Compound & Symmetry & Case & Functional & Result & measured \\
\hline
monoclinic Pd2Ni2SiGe3 & Pm & under biaxial strain of +1.5% in the (001) plane & LDA & average DOS within approximately ±0.2 eV of the Fermi level 0.291 states/eV per atom & - \\
tetragonal ZrGeTe & P4/nmm & uniaxial [001] strain of -2.4% & r²SCAN+rVV10 & energy difference ΔE with respect to the unstrained lattice 4.358 meV per atom; longitudinal stress in uniaxial tension (+) or compression (−) -3.095 GPa & - \\
fcc In & - & - & SevenNet-l3i5 (machine-learned potential) & energy relative to bcc -8.71 meV per atom & - \\
rhombohedral LuLaPCl & R3m & - & SevenNet-0 (machine-learned potential) & softest optical mode frequency at q = 0 (negative if unstable) 92.91 1/cm & - \\
SnSe2 & - & sheet & r2SCAN & lattice parameter along the a axis 3.831 Å; mean nearest-neighbor separation 2.715 Å; vertical height h between the lowest and highest atoms 3.147 Å & - \\
tetragonal Ba2GaTaO6 & P4/mmm & (100)-plane biaxial strain: +2.4%, cell clamped out of plane & MACE-MPA-0 (machine-learned potential) & softest optical mode frequency at q = 0 (negative if unstable) -124.5 1/cm & - \\
tetragonal Ga3SbS4 & I4/mmm & under biaxial strain of -4.5% in the (001) plane & PBE & energy difference ΔE with respect to the unstrained lattice 40.21 meV per atom; mean in-plane stress σ∥ (positive = tensile) -7.927 GPa & - \\
Ca2LaCP & P4mm & at 6 GPa & r2SCAN & lattice parameter along the a axis 4.727 Å; c-axis lattice parameter 4.920 Å; density 3.959 g cm⁻³; mean nearest-neighbor separation 2.527 Å; shortest center-to-vertex distance in the La coordination polyhedron 2.322 Å; longest La–X distance (X = first-shell neighbor) 2.322 Å & - \\
W2SSe2Te & P3m1 & - & GW (G0W0@PBE) & calculated energy band gap 1.06 eV & - \\
Y3InN4 & R-3m & - & r2SCAN & V/N 14.1 Å³ per atom & - \\
zinc-blende SnSi & - & - & HSE06@PBE & calculated energy band gap 1.07 eV & - \\
AlB2-type YB2 & P6/mmm & -3% uniaxial strain along [11-20] & PBEsol & V/N 11.6 Å³ per atom & unstrained YB2 (P6/mmm): volume = 12.12 Å³/atom (diffraction) \\
trigonal MgZn5O6 & P31m & under biaxial strain of -1.5% in the (0001) plane & SevenNet-l3i5+D3(BJ) (machine-learned potential) & V/N 11.9 Å³ per atom & - \\
β-Si3N4 & P63/m & uniaxial [0001] strain of -0.8% & SevenNet-l3i5 (machine-learned potential) & energy difference ΔE with respect to the unstrained lattice 0.992 meV per atom; longitudinal stress in uniaxial tension (+) or compression (−) -3.763 GPa & - \\
monoclinic Hf2TiNbO8 & P2/m & - & SevenNet-l3i5 (machine-learned potential) & bulk modulus B 213 GPa & - \\
Mo & Im-3m & - & WC & average DOS within approximately ±0.2 eV of the Fermi level 0.633 states/eV per atom; average Fermi velocity 7.833 10⁵ m/s & - \\
orthorhombic Rb2Au2Zr2PN3 & Fmm2 & in the unit cell of Rb2Au2Ti2PN3 & vdW-DF-cx & calculated lowest direct bandgap 0.588 eV & - \\
trigonal Cd6S2Se3Te & P3m1 & - & PET-OMAD-S+D3(BJ) (machine-learned potential) & formation enthalpy -0.49 eV atom⁻¹ & - \\
monoclinic ScGaAl2N4 & Pm & under biaxial strain of +1.5% in the (010) plane & HSE06 & calculated lowest direct bandgap 4.500 eV & - \\
GaAlPSb & R3m & -0.75% biaxial strain in the (0001) plane & MACE-MPA-0 (machine-learned potential) & V/N 24.9 Å³ per atom & - \\
SnO & - & two-dimensional crystal & PBEsol & electron affinity 2.52 eV & - \\
Lu5Mn6Co13 & R-3m & - & PBE & formation enthalpy -0.08 eV atom⁻¹ & - \\
antiperovskite Sc3InB & - & 3 GPa & r2SCAN & lattice parameter along the a axis 4.634 Å; density 4.346 g cm⁻³; mean nearest-neighbor separation 2.509 Å; shortest center-to-vertex distance in the B coordination polyhedron 2.317 Å; longest B–X distance (X = first-shell neighbor) 2.317 Å; volumetric change -3.360 % & Sc3InB (Pm-3m) at ambient pressure: a = 4.56 Å (diffraction) \\
W3S4Se2 & - & two-dimensional crystal, -1.2% equibiaxial in-plane strain & LDA & calculated energy band gap 1.84 eV & - \\
MgNiB3O7 & Cmme & - & PBE+U & lattice parameter along the a axis 7.861 Å; lattice constant b 11.70 Å; c-axis lattice parameter 4.445 Å & - \\
orthorhombic SiGe & Ama2 & +1.5% [001]/[010] shear strain & GFN1-xTB (tight binding) & calculated energy band gap 0.15 eV & Si0.5Ge0.5 (alloy, amorphous): optical gap = 1.43 eV (film, hydrogenated a-Si,Ge:H, about 50 at.% Ge, magnetron sputtered, Tauc plot) \\
orthorhombic HfZr2Ta3N6 & Pmm2 & - & PBE & formation enthalpy -1.27 eV atom⁻¹ & - \\
Mo4S3Te5 & Pm & +1.5% biaxial strain in the (001) plane & PBE+D3(BJ) & energy difference ΔE with respect to the unstrained lattice 5.218 meV per atom; mean in-plane stress σ∥ (positive = tensile) 2.666 GPa & - \\
trigonal Ge5Sn3 & P3m1 & (11-20)-plane biaxial strain: -3%, cell clamped out of plane & GFN1-xTB (tight binding) & energy difference ΔE with respect to the unstrained lattice 24.36 meV per atom; mean in-plane stress σ∥ (positive = tensile) -5.044 GPa & - \\
cubic NbRuAgAl & F-43m & - & PET-OMAD-S (machine-learned potential) & bulk modulus B 176 GPa & - \\
orthorhombic TiMo2 & Fmmm & (010)-plane biaxial strain: +1.5%, cell clamped out of plane & PBE & average DOS within approximately ±0.2 eV of the Fermi level 1.101 states/eV per atom; average Fermi velocity 4.340 10⁵ m/s; energy difference ΔE with respect to the unstrained lattice 10.20 meV per atom; mean in-plane stress σ∥ (positive = tensile) 6.438 GPa & - \\
SnSi11 & P-4m2 & +3% biaxial strain in the (001) plane, other dimensions held & PBEsol & softest optical mode frequency at q = 0 (negative if unstable) 66.86 1/cm & - \\